Computed values

ordered MoS₀.₅Se₁.₅, atomically thin sheet, +1.5% in-plane biaxial strain by PBE0@PBE (remark: doubtful) → valence band maximum below the vacuum level 6.21 eV
tetragonal ordered PbS₀.₅Se₀.₅ [P4/mmm], (110) in-plane biaxial strain of -2.4% by HSE06 → computed band gap Eg 0.23 eV [experiment: unstrained PbS0.5Se0.5 (alloy, Fm-3m): band gap 0.33 eV (300 K)]
rhombohedral ordered Zr₀.₅Ti₀.₅N [R3̄m], uniaxial ε_[112̄0] = -3.6%, ε⊥ = 0 by PBE → density of states N(E) averaged over approximately EF ± 0.2 eV 0.384 states/eV per atom, E(ε) − E(0) 21.70 meV per atom, uniaxial stress (+ tensile, − compressive) -18.19 GPa
CuAu-ordered GaAs₀.₅P₀.₅ [P4̄m2] by PBE (remark: without LO-TO splitting) → highest Γ-point phonon frequency 332 cm^-1
orthorhombic diiron phosphide [Pnma] by PET-OMat-S (machine-learned potential) → formation energy -0.50 eV per atom [experiment: Fe2P (P-62m): formation enthalpy -163 kJ/mol (298 K)]
tetragonal CuGaBTe₄ [I4̄] by AM05 → density of states N(E) averaged over approximately EF ± 0.2 eV 0.381 states/eV per atom, modulus of rigidity (Hill average) 19.67 GPa, polycrystalline Young's modulus (Hill) 50.71 GPa, elastic stiffness coefficient c11 64.95 GPa, elastic stiffness coefficient c12 41.44 GPa, elastic stiffness coefficient c13 25.69 GPa
BiNO4 [I41/amd] by PBE → average volume per atom 12.5 A^3/atom
HfSnSe₄, atomically thin sheet by LDA → work function 5.99 eV
Ge4STe3 [Pm] by SevenNet-l3i5 (machine-learned potential) → min. optical phonon freq. at Γ (imag. as negative) 37.96 cm^-1
orthorhombic ZrHf₂TiSe₈ [C222] by MACE-MPA-0 (machine-learned potential) → min. optical phonon freq. at Γ (imag. as negative) -83.57 cm^-1
marcasite iron(II) disulfide [Pnnm], (001) in-plane biaxial strain of +1% by HSE06 → computed min. direct gap 2.737 eV
BaSr2Sn3O9 [P4/mmm], +2.4% uniaxial strain along [110] by PBEsol → E(ε) − E(0) 5.266 meV per atom, uniaxial stress (+ tensile, − compressive) 5.323 GPa